Computed values

When Mg2HgZn3Se6 in P3m1 is calculated with DFT (PBEsol), the average volume per atom is 25 Å3/atom. We ran r²SCAN+D3(BJ) on Rh2PdGa in I4/mmm and found that its average volume per atom is 14 Å3/atom. We ran vdW-DF3-opt1 on CaHfIrAl in F-43m and found that its average volume per atom is 18 Å3/atom. We ran r²SCAN+rVV10 on Sn2WMoS8 in P3m1 and found that its average volume per atom is 20 Å3/atom. When Ca3LaFe4C4 in I4mm is calculated with MACE-MPA-0 (machine-learned potential), the average volume per atom is 17 Å3/atom. We ran DFT (r2SCAN) on Li2CdSnS4 in I-42m and found that its average volume per atom is 23 Å3/atom. When Li2CdSnS4 (Pmn21) is measured, the volume is 22.48 Å³/atom (296 K, diffraction). When Cd2SnSiBi4 in I-42m is calculated with DFT (LDA), the average volume per atom is 34 Å3/atom. When MgZn2S3 in P31m is calculated with PET-OMAD-S+D3(BJ) (machine-learned potential), the average volume per atom is 20 Å3/atom. We ran SevenNet-l3i5 (machine-learned potential) on MgGa2Te3Se in P1 and found that its average volume per atom is 32 Å3/atom. When ordered TcAs1.5P2.5 in P1 is calculated with DFT (PBEsol), the average volume per atom is 17 Å3/atom. When TiTaNb2 in Pmmm is calculated with SevenNet-l3i5 (machine-learned potential), the average volume per atom is 18 Å3/atom. We ran BLYP on VTaCB in P-6m2 and found that its average volume per atom is 13 Å3/atom.